Computed values

MACE-MPA-0 (machine-learned potential) run on ZnSn2O3, sheet finished: ΔEf = -1.31 eV per atom
PBE run on SnGeO4 (Pmn21), -0.8% biaxial strain in the (001) plane finished: volume per atom = 11.1 A^3/atom
PBE run on Fe2BiLaO6 (#146), +2% biaxial strain in the (0001) plane, other dimensions held finished: magnetic moment = 0.00 μ_B/atom
rev-vdW-DF2 run on GeSi3C3Sn (#156), at 3 GPa finished: change in cell volume = -2.564 %
PBE run on Zr3Mn3Bi2 (R32), spins alternating (0001) planes finished: magnetic moment = 0.00 μ_B/atom
PET-OMat-S+D3(BJ) (machine-learned potential) run on TaAlO4 (#12) finished: volume per atom = 11.9 A^3/atom [experiment: volume = 11.73 Å³/atom (diffraction)]
LDA+U run on CuSbBr2I2 (#10), at 1.5 GPa finished: calculated band gap = 0.71 eV
PBEsol run on alpha-PbO2-type TiO2, +1.6% uniaxial strain along [001] (remark: doubtful) finished: me* = 1.86 mₑ [experiment: unstrained TiO2 (anatase, I41/amd): electron mass = 1 m_e (approximate)]
rev-vdW-DF2 run on pyrochroite H2MnO2 (#164) (remark: not the ground state) finished: volume per atom = 8.8 A^3/atom [experiment: volume = 8.20 Å³/atom (300 K, diffraction)]
PBEsol run on Al3IrRu4NbTi (#38) finished: N(E) within ~0.2 eV of EF = 0.390 states/eV per atom
r2SCAN run on ZnMn (#221), -1% biaxial strain in the (110) plane (remark: doubtful) finished: strain energy Es = 1.873 meV atom⁻¹, mean biaxial stress (tension positive) = -2.216 GPa
PBE run on WPb3O5BrCl (#63), -3% biaxial strain in the (010) plane, other dimensions held finished: calculated band gap = 2.33 eV
PBE run on CsO3Cl (Pmn21) (remark: doubtful) finished: directional harmonic mean hole mass ⟨1/mh*⟩⁻¹ = 6.589 mₑ
PBE run on PtFeGd (#74), +2.4% biaxial strain in the (001) plane, other dimensions held finished: magnetic moment = 3.10 μ_B/atom
PBEsol run on ZnCd2S2Se (#119) finished: calculated band gap = 0.94 eV
PBE run on Sn2KCl5 (#140), at 4 GPa finished: calculated direct band gap = 2.944 eV